* SrSnP (#129): PBEsol+SOC electron phonon coupling lambda 0.46, three lowest branches share of lambda 45 %, superconducting temperature 0.43 K, superconducting temperature anisotropic 0.58 K, superconducting temperature by McMillan's formula 0.48 K, superconducting temperature by Allen and Dynes formula 0.49 K; vs observed: electron–phonon coupling constant = 0.55 (tetragonal CaGaN type, single crystal, by McMillan's formula, heat capacity with inverted McMillan formula), superconducting temperature = 2.3 K (by heat capacity, on a single crystal)
* CrVO4-type InPO4: r2SCAN isochoric specific heat at 298 K 0.470 J/(g K)
* Wadsley–Roth Nb12WO33, electron transport: r2SCAN+SOC Seebeck coefficient at 300 K (doping 1e+18 per cm³) -508 μV/K, Seebeck coefficient at 300 K (doping 1e+19 per cm³) -312 μV/K, Seebeck coefficient at 300 K (doping 1e+20 per cm³) -130 μV/K, Seebeck coefficient at 300 K (doping 1e+21 per cm³) -19 μV/K
* Ga7S10 (#155): r2SCAN strongest Raman line 342 cm-1, strongest Raman line percent of area 14, strongest Raman line efficiency 350 ×10⁻⁹ per cm per sr, total Raman efficiency 2500 ×10⁻⁹ per cm per sr, mean electronic permittivity 5.23
* Ba2CaCu2HgO6 (P4/mmm), at 300 K: r2SCAN frequency below which heat is carried (50%) 66 cm-1, frequency below which heat is carried (90%) 299 cm-1
* SnWF5 (C2/c): r2SCAN+U (remark: has imaginary modes) most imaginary phonon frequency -76 cm-1, highest phonon frequency 575 cm-1
* CuPS4 (#15), temperature: 300 K: r2SCAN+rVV10 median free path (heat carriers) 11 nm, median speed (heat carriers) 4.0 km/s, median lifetime (heat carriers) 2.6 ps
* SrAu3In3 (#59): r2SCAN phonon-limited resistivity at 300 K 22.0 μΩ cm